ordered In0.5Ga0.5P0.75Sb0.25 in Cm, (010) in-plane biaxial strain of -1.5% | MACE-MPA-0 (machine-learned potential) | cell volume per atom: 25.5 Å^3/atom
Au2Ag3 in R-3m | SevenNet-l3i5 (machine-learned potential) | cell volume per atom: 18.0 Å^3/atom
SnMoSe4 in Cm, P = 4 GPa | LDA | cell volume per atom: 20.3 Å^3/atom
HfSi in F-43m | PBEsol | cell volume per atom: 26.9 Å^3/atom; vs measured: HfSi (Pnma): volume = 16.97 Å³/atom (diffraction)
Nb4HgC2As in P-6m2 | PET-OMAD-S (machine-learned potential) | cell volume per atom: 14.7 Å^3/atom
Ba2AsVN4 in P4mm | MACE-MPA-0 (machine-learned potential) | cell volume per atom: 16.3 Å^3/atom
CsInBr3 in R-3 | PBEsol | cell volume per atom: 36.6 Å^3/atom
CdBi2S4 in R-3m | HSE06+D3 | cell volume per atom: 24.5 Å^3/atom
Mo3GaC2 in P6_3/mmc | HSE06 | cell volume per atom: 12.2 Å^3/atom
AgCu8 in P-31m, +0.5% [1-100] uniaxial strain | PET-OMat-S (machine-learned potential) | cell volume per atom: 12.5 Å^3/atom
FeB2 in P6/mmm | PET-OMat-S (machine-learned potential) | cell volume per atom: 7.3 Å^3/atom; vs measured: volume = 8.12 Å³/atom (diffraction)
chalcopyrite AgInSe2, +2.4% [001] uniaxial strain | PBEsol | cell volume per atom: 27.3 Å^3/atom; vs measured: unstrained AgInSe2 (I-42d): volume = 27.00 Å³/atom (diffraction)
Mo4WAl in C2/m, (001) in-plane biaxial strain of -2% | SevenNet-l3i5 (machine-learned potential) | cell volume per atom: 15.6 Å^3/atom
Sc3InGaN5 in Imm2, -1.5% biaxial strain in the (001) plane | PBEsol | cell volume per atom: 10.9 Å^3/atom
K5AuP2 in R-3m | MACE-MPA-0 (machine-learned potential) | cell volume per atom: 30.1 Å^3/atom; vs measured: K5AuP2 (P63/mmc): volume = 32.18 Å³/atom (diffraction)
NbPdSi in Pnma, (010) in-plane biaxial strain of +1.2% | PBEsol | cell volume per atom: 15.0 Å^3/atom